Computed values

Calculations on S₄V₂Zn (Fd3̄m, No. 227) with r2SCAN yield a maximum atomic magnetic moment μ_max of 1.65 Bohr magnetons and a magnetisation μ0M of 0.00 T.
With r²SCAN+U+rVV10, we obtain for Co3Al2Si3O12 (Ia-3d) a maximum atomic magnetic moment μ_max of 2.68 Bohr magnetons, a magnetisation μ0M of 0.00 T and an energy gain of the FM state over the most stable alternative spin configuration of -1 meV per magnetic atom.
With r2SCAN, we obtain for C₃OsTh₃ (Cmcm, No. 63) a bulk elastic modulus of 135 GPa.
With r²SCANh, we obtain for Li4Fe3GaO8 (R-3m) a maximum atomic magnetic moment μ_max of 4.00 Bohr magnetons and a magnetisation μ0M of 1.22 T.
Calculations on MgTiN2 (I41/amd) with r2SCAN yield a formation enthalpy of -1.53 eV/atom.
Calculations on Ba₆Br₂FN₃ (C2/m, No. 12) with diffusion Monte Carlo on cohesion (with LDA's fixed nodes) yield a DMC cohesive energy of 3.96 eV/atom.
Calculations on sodium calcium sulfate (Na₂Ca(SO₄)₂) (C2/c, No. 15) with r2SCAN yield a V/N of 12.6 Å³ per atom. Measurements on it find a volume of 12.78 Å³/atom (diffraction).
With r2SCAN, we obtain for C₂NbTi (R3̄m, No. 166) a formation enthalpy of -0.84 eV/atom.
Calculations on As₄Pd₄Sr₃ (Pmmm, No. 47) with r²SCAN+rVV10 yield a total magnetic moment per atom of 0.00 μB per atom.
Calculations on Cu₃H₂Mo₂O₁₀ (P1̄, No. 2) with r²SCAN+U yield a calculated density of 4.35 g/cm³ and an energy above the convex hull of competing phases of -8 meV atom⁻¹. In experiments on Cu3H2Mo2O10 (lindgrenite, P21/c), the density is 4.26 g/cm³.
Calculations on zinc-blende CdS (F-43m) (no spin) with r2SCAN yield a G-modulus of 17.1 GPa and a Young's modulus E of 46.8 GPa. In the lab, CdS (P63mc) shows a shear modulus of 15 GPa and a Young's modulus of 42 GPa.
Calculations on ordered In₁.₅Al₀.₅F₃ (Immm, No. 71) with HSE06 yield a calculated band gap of 3.53 eV.
With r2SCAN, we obtain for the (12-30) surface of Sr3IrN3 (P63/m) a work function φ of 2.69 eV.
Calculations on LiSrAs (Pnma) with r2SCAN yield a G-modulus of 29 GPa and a Young's modulus E of 71 GPa.
Calculations on Ba2ScO4 (I4/mmm) with r2SCAN yield a bulk elastic modulus of 96 GPa.
With DD-r²SCANH with spin-orbit coupling, we obtain for zinc-blende GaAs (F-43m) a calculated band gap of 1.36 eV. As measured, it has a band gap of 1.42 eV (300 K, bulk).
With a photovoltaic cell's simulation (drift-diffusion, with G0W0's gap and AMSET on r²SCAN's bands), we obtain for BaCu₂Te₂ (Pnma, No. 62) (light: sun, lifetime: 1, gap: G0W0, bands: semilocal) a solar cell efficiency of 6.15 %, an open-circuit voltage under solar illumination of 0.32 V, a short-circuit responsivity under the solar spectrum of 307 mA/W and a solar cell fill factor in sunlight of 62 %.
Calculations on CoIr (P6̄m2, No. 187) with r2SCAN yield a G-modulus of 147 GPa and a Young's modulus E of 376 GPa.
Calculations on wurtsalt ZnZrN2 (P3m1) with AFQMC on cohesion (with the RPA's size correction) yield a cohesive energy from auxiliary-field quantum Monte Carlo of 5.44 eV/atom and a proportion of the cohesion energy arising from correlation effects of 44 %.
With r2SCAN, we obtain for a (114) slab of Ga₂Mn₅Si (I4/mmm, No. 139) a work function φ of 4.45 eV.
With r²SCAN+rVV10, we obtain for CuC₆N₂H₁₆Br₄ (P1̄, No. 2) a calculated band gap of 0.84 eV.
Calculations on CdZn7Se8 (F-43m) with HSE06 yield a V/N of 23.9 Å³ per atom.
With vdW-DF3-opt2, we obtain for BBaRu (P4/nmm, No. 129) a calculated band gap of 0.00 eV.
Calculations on Mg₃N₄W (Pmn2₁, No. 31) with r2SCAN yield a bulk elastic modulus of 130 GPa.
Calculations on AsK (P2₁2₁2₁, No. 19) with r2SCAN yield a reaction energy for release of solid As of 0.67 eV per As atom and a mass fraction released as As in the first step of 13.1 %.
Calculations on Cu2CdGeTe2S2 (C2) with HSE06 yield a total magnetic moment per atom of 0.00 μB per atom.
With r2SCAN, we obtain for silicon monoselenide (SiSe) (Cmc2₁, No. 36) a G-modulus of 16 GPa and a Young's modulus E of 38 GPa.
Calculations on H₁₀La₄Sr (R3̄m, No. 166) with r2SCAN yield a formation enthalpy of -0.71 eV/atom.
With PBEsol+DMFT at 600 K with a fixed double counting, we obtain for MnRhSi (Pnma, No. 62) a minimum of the magnetic-ion character at the VBM and at the CBM (DMFT, 0 if gapless or if the gap is set by a wide band) of 0.00 %.
Calculations on Ag₃Ti (P4/nmm, No. 129) with the RPA on the volume (on r²SCAN's orbitals) yield a volume in the random-phase approximation of 17.08 Å³ per atom.
Calculations on Au₂C₂NbTi₃ (P3m1, No. 156) with the RPA on formation and cohesion (on r²SCAN's orbitals) yield a cohesive energy in the random-phase approximation of 5.80 eV/atom.
Calculations on ScTi4N5 (C2/m) with r2SCAN yield a G-modulus of 192 GPa and a Young's modulus E of 467 GPa.